First-principles data

Task: estimate the PBEsol+DMFT result for L21 MnFe2Ga in Fm-3m (remark: not the ground state).
Answer: long-time d-shell moment in the paramagnet (maximum over sites) 2.902 Bohr magnetons and maximum instantaneous local moment of a d shell 3.217 Bohr magnetons

Task: estimate the HSEsol result for CrPdFe4 in F-43m.
Answer: calculated bandgap 0.00 eV

Task: estimate the HSE06 result for Zn2Ga2O5 in No. 160.
Answer: calculated bandgap 3.01 eV

Task: estimate the HSE06 result for CsRbAuCl in No. 160.
Answer: calculated bandgap 3.33 eV

Task: estimate the r2SCAN result for Pb3O4 in No. 55 ((100) biaxial strain, ε = +1.5%).
Answer: calculated minimum direct energy gap 1.846 eV

Q: What does LDA give for CsAcO2 in No. 194?
A: The electron effective mass is 0.55 m_e.

Q: What does PBEsol+DMFT give for Mn6InGaC2 in No. 225 (-2% uniaxial strain parallel to [001])?
A: The long-time d-shell moment in the paramagnet (maximum over sites) is 2.605 Bohr magnetons and the maximum instantaneous local moment of a d shell is 3.039 Bohr magnetons.

Task: estimate the r2SCAN result for Cs6Au4BrCl in I4/mmm.
Answer: volume per atom 38.8 A^3/atom

Q: What does PET-MAD-S 1.6 (machine-learned potential) give for Cd2GeSiP4 in I-4?
A: The volume per atom is 21.9 A^3/atom.

Q: What does LAK give for LiAsSe2 in No. 160?
A: The volume per atom is 22.7 A^3/atom.
As measured, LiAsSe2 (Cc) has a volume of 21.74 Å³/atom (100 K, diffraction).

Task: estimate the LAK result for HfPdAgSi2 in I-4m2 (on the lattice of HfPdCuSi2).
Answer: density of electronic states g(E) within roughly 0.2 eV on either side of the Fermi level 0.265 states/eV per atom

Q: What does BLYP give for ordered Ni5Sn0.5Si0.5 in No. 12 (remark: doubtful: it includes the strain energy of another functional's geometry)?
A: The E_mix (ref. Ni5Sn and Ni5Si, both Cmmm) is 22.88 meV atom⁻¹.